First-principles data

Formula  Symmetry  Case  Functional  Remark  Result  measured
Heusler TiRu2Ga  Fm-3m  -  r2SCAN  -  bulk elastic modulus 232 GPa  -
orthorhombic Zr₂CrMnFe₂  Cmcm  -  PBEsol  -  frequency of the lowest Γ-point optical mode (negative values denote imaginary frequencies) 88.98 cm^-1  -
rhombohedral Ga₃Al₂PSb₄  R3m  -3.6% uniaxial strain parallel to [112̄0]  r2SCAN-L  -  mean density of states in a window of roughly ±0.2 eV centred on EF 0.019 states/eV per atom  -
Ti₂GaC MAX phase  P6₃/mmc  -2.4% uniaxial strain parallel to [0001]  MS-PBEl  -  average volume per atom 13.5 Å³ per atom  -
tetragonal TiNbCu₄Al₂  P4/mmm  +2% isotropic strain within the (001) plane  r2SCAN  -  mean density of states in a window of roughly ±0.4 eV centred on EF 0.514 states/eV per atom; electron spin polarization in an energy window around EF 6.46 %; largest atomic spin magnetic moment 0.698 Bohr magnetons; direction-averaged in-plane stress σip (positive for tension) 2.648 GPa  -
tetragonal Pt₂Si  -  -2% uniaxial strain parallel to [110]  LDA  -  mean density of states in a window of roughly ±0.2 eV centred on EF 0.240 states/eV per atom; mean Fermi velocity ⟨vF⟩ 11.05 10⁵ m/s  -
SnF2  P4/nmm  -  r2SCAN  -  calculated energy band gap 3.23 eV  -
hexagonal VPdGa  P6₃/mmc  -  PBEsol  not the ground state; doubtful  frequency of the lowest Γ-point optical mode (negative values denote imaginary frequencies) -79.87 cm^-1  -
RuCo2Ni2Si10  R3m  -  r2SCAN+rVV10  -  calculated energy band gap 0.00 eV  -
tetragonal PdCuAu₆  I4/mmm  -  EAM (force field)  without LO-TO splitting  highest phonon wavenumber at q = 0 (without LO–TO splitting) 164 cm^-1  -
TaO2  I41/a  -  r2SCAN  -  average electron effective mass 1.41 m0  -
rhombohedral Bi₂Sb₂STe₅  R3m  +2% uniaxial strain parallel to [112̄0]  HSE06+D3  -  calculated energy band gap 0.70 eV  -
rhombohedral Ti₂Nb₂C₃  R3̄m  -  PBEsol  -  average volume per atom 11.8 Å³ per atom  -
Sr2CuGaO3S  P4/nmm  -  r2SCANh  -  calculated energy band gap 1.90 eV  band gap = 2.43 eV (powder, diffuse reflectance)
MoSi2-type Zr₂Pd  -  -  PBEsol  doubtful: the cell isn't fully relaxed  calculated energy band gap 0.00 eV  -
rhombohedral Sn₄Ge₅Si₅  R3m  -1% isotropic strain within the (0001) plane  PET-OMat-S (machine-learned potential)  -  total energy per atom referenced to zero strain 2.060 meV/atom; direction-averaged in-plane stress σip (positive for tension) -1.296 GPa  -